{"formula": "GaAl₅B₂N₈", "sg": "No. 156", "xc": "r²SCAN", "atomic volume [Å³/atom]": 9}
{"formula": "Zr₂TiC₂ (zirconium titanium carbide)", "sg": "No. 127", "xc": "r²SCAN", "formation enthalpy [eV per atom]": -0.5}
{"formula": "HfGe2Si3N8", "sg": "Cc", "xc": "HSE", "calculated band gap [eV]": 4.5}
{"formula": "La₄GeAsSe₂", "sg": "No. 74", "case": "Imma atomic arrangement with 62% mixed pairs", "xc": "SevenNet-0 (machine-learned potential)", "bulk modulus B0 [GPa]": 64}
{"formula": "Mo-Pt compound MoPt₃", "sg": "No. 221", "case": "(001) biaxial strain, ε∥ = +1.5%, ε⊥ = 0", "xc": "DFT-LDA", "remark": "doubtful", "average Fermi velocity [10⁵ m/s]": 2.661}
{"formula": "Hg₂Zn₅S₇ (mercury zinc sulfide)", "sg": "No. 119", "case": "(001) biaxial strain, ε = -2%", "xc": "PET-MAD-S 1.6+D3(BJ) (machine-learned potential)", "atomic volume [Å³/atom]": 21}
{"formula": "Co-Ir-Ga-Al compound Co₂Ir₄GaAl", "sg": "No. 123", "xc": "MACE-MPA-0 (machine-learned potential)", "lowest ω_opt(Γ) (< 0 if imaginary) [cm-1]": 20.54}
{"formula": "MnS", "sg": "P42/mnm", "case": "at 10 GPa", "xc": "r²SCANh", "magnetization M [Bohr magnetons per atom]": 0.0}
{"formula": "La2Ir4GaGe3", "sg": "P-4m2", "xc": "r²SCAN", "atomic volume [Å³/atom]": 19}
{"formula": "Li₂TiN₂ (lithium titanium nitride)", "sg": "No. 164", "xc": "RPA@r²SCAN", "formation enthalpy [eV per atom]": -1.1}
{"formula": "K2Ti4O9", "sg": "C2/m", "case": "at 12 GPa", "xc": "GGA-PBEsol", "atomic volume [Å³/atom]": 12}
{"formula": "Co-In compound CoIn₂", "sg": "No. 70", "case": "P = 10 GPa", "xc": "GGA-PBEsol", "atomic volume [Å³/atom]": 16, "experimental value": "CoIn2 (Fddd) at ambient pressure: volume 18.46 Å³/atom (diffraction)"}
{"formula": "Ru-Ag-Co compound RuAgCo", "sg": "No. 156", "xc": "PET-OMat-S (machine-learned potential)", "elastic constant C44 [GPa]": 47.02, "Poisson's ratio νH in the Hill approximation": 0.302, "longitudinal sound speed in the polycrystalline material [km/s]": 4.927, "S-wave velocity of the polycrystalline material [km/s]": 2.622, "Debye temperature from elastic constants [K]": 359.5}
{"formula": "Ta-Fe-Co compound Ta₅Fe₄Co", "sg": "No. 123", "xc": "OFR2", "density of states within about 0.2 eV of the Fermi energy [states/eV per atom]": 0.695, "degree of spin polarisation around EF [%]": 65.37, "maximum local spin moment [Bohr magnetons]": 1.379}
{"formula": "Ti₃S₅Se", "sg": "No. 156", "case": "at the lattice parameters of Mo₃S₅Se", "xc": "r²SCAN+D3(BJ)", "mean NN distance [Å]": 2.402, "average nearest-neighbor distance at the 6-coordinate Ti site [Å]": 2.412}
{"formula": "LiZn₂AlSe₄ (lithium zinc aluminum selenide)", "sg": "No. 82", "xc": "r²SCAN", "hole effective mass mh* harmonically averaged over directions [mₑ]": 0.446, "polycrystalline shear modulus in the Voigt-Reuss-Hill approximation [GPa]": 25.29, "E_VRH [GPa]": 65.58, "elastic constant C11 [GPa]": 74.66, "elastic constant C12 [GPa]": 43.81}
{"formula": "CrSbF₆", "sg": "No. 148", "xc": "SevenNet-l3i5 (machine-learned potential)", "lowest ω_opt(Γ) (< 0 if imaginary) [cm-1]": 85.38}
{"formula": "C₄H₈I₄Sn", "sg": "No. 114", "case": "P = 1.5 GPa", "xc": "r²SCAN+D3(BJ)", "atomic volume [Å³/atom]": 17, "experimental value": "C4H8I4Sn (P-421c) at ambient pressure: volume 19.25 Å³/atom (298 K, diffraction)"}
{"formula": "Al-Ti-W compound AlTi₄W₅", "sg": "No. 123", "xc": "r²SCAN", "bulk modulus B0 [GPa]": 199}
{"formula": "MoPO₅", "sg": "No. 15", "xc": "r²SCAN", "remark": "doubtful", "shortest P–X distance (X in the first shell) [Å]": 1.523}
{"formula": "C₅H₁₂Cl₂N₄OZn", "sg": "No. 2", "case": "P = 6 GPa", "xc": "DFT-LDA", "atomic volume [Å³/atom]": 8, "experimental value": "C5H12Cl2N4OZn (P-1) at ambient pressure: volume 11.14 Å³/atom (100 K, diffraction)"}
{"formula": "MgSn₂HgSe₄ (magnesium tin mercury selenide)", "sg": "No. 74", "case": "Imma atomic arrangement with 62% mixed pairs", "xc": "PET-OMat-S (machine-learned potential)", "ω_max(Γ) of the simulation cell [cm-1]": 181.0, "configurational energy (P2/m ordering taken as zero) [meV atom⁻¹]": 17.66}
{"formula": "Pt-Ag compound Pt₂Ag₃", "sg": "No. 139", "case": "at the lattice parameters of Pt₂Pd₃", "xc": "GGA-PBEsol", "density of states within about 0.2 eV of the Fermi energy [states/eV per atom]": 0.448, "polycrystalline shear modulus in the Voigt-Reuss-Hill approximation [GPa]": 70.60, "E_VRH [GPa]": 194.3, "elastic constant C11 [GPa]": 372.2, "elastic constant C12 [GPa]": 176.8, "elastic constant C13 [GPa]": 238.0}
{"formula": "Ag-Co-Sn compound Ag₅CoSn₂", "sg": "No. 160", "xc": "PBEsol+DMFT", "maximum PM-phase persistent d-shell moment [Bohr magnetons]": 0.683, "max. instantaneous d moment [Bohr magnetons]": 1.488, "quasiparticle mass enhancement": 1.722}